First-principles data

Calculations on the (10-10) surface of MgCdZnS3 (P63mc) (3.4 Å film) with HSE06 yield a computed direct band gap of 2.371 eV. With N12-SX, we obtain for Al<sub>2</sub>BAs<sub>3</sub> (1 0 0) (I-4m2, tetragonal) (9.4 Å thick film) a computed direct band gap of 1.332 eV. Calculations on AuKC<sub>2</sub> (1 1 0) (P4/mmm, tetragonal) (9.0 Å thick film) with HSE06 yield a computed direct band gap of 2.911 eV. With HSE06, we obtain for a (10-10) film of Cs2CaCdI6 (about 7 Å thick, with Cl for the outermost I) a computed direct band gap of 3.979 eV. Calculations on a sheet of GeBi<sub>2</sub>Se<sub>4</sub> (R-3m, rhombohedral) (layer number N = 1) with HSE12 yield a computed direct band gap of 1.662 eV. Calculations on ilmenite-type ZnSiO<sub>3</sub> (11-20) (7.1 Å thick film) with HISS yield a computed direct band gap of 5.713 eV. Calculations on the (100) surface of GeSi5 (Pmn21) (7.7 Å film, hydrogen-capped) with HSE06 yield a computed direct band gap of 1.821 eV and an E<sub>surf</sub> with the bulk solid and H<sub>2</sub> molecules as reference states of 0.139 J/m². With HSE06, we obtain for the (001) surface of BaH4O2Br2 (C2/c) (7.6 Å film) a computed direct band gap of 5.593 eV. Calculations on zinc-blende BP (1 1 0) (F-43m, cubic) (14.4 Å thick film) with HSE06 yield a computed direct band gap of 2.191 eV. As measured, BP (F-43m) has a smallest direct gap of 4.25 eV (film, photo- and electroreflectance). Calculations on ordered Sc<sub>0.75</sub>In<sub>0.25</sub>N (1 0 0) (I4/mmm, tetragonal) (4.5 Å thick film) with PBEsol yield a computed direct band gap of 1.383 eV. Calculations on BaSiF<sub>6</sub> (1 1 0) (Fm-3m, cubic) (9.0 Å thick film) with PBEsol yield a computed direct band gap of 4.954 eV. With SOGGA, we obtain for LaK<sub>3</sub>Br<sub>6</sub> (11-20) (R-3, rhombohedral) (8.2 Å thick film) a computed direct band gap of 3.818 eV. With HSE06, we obtain for Li3AlGa2O6 (Cm) a computed direct band gap of 2.844 eV. With HISS, we obtain for ordered In<sub>0.5</sub>Ga<sub>0.5</sub>P<sub>0.75</sub>As<sub>0.25</sub> (Cm, monoclinic) a computed direct band gap of 1.603 eV. Calculations on the (010) surface of HgZnSe2 (Cm) (8.3 Å film) with HSE06 yield a computed direct band gap of 1.872 eV. Calculations on ordered In<sub>0.5</sub>Al<sub>0.5</sub>As<sub>0.5</sub>Sb<sub>0.5</sub> (1 0 0) (Pmn2<sub>1</sub>, orthorhombic) (15.1 Å thick film) with HSE12 yield a computed direct band gap of 1.857 eV.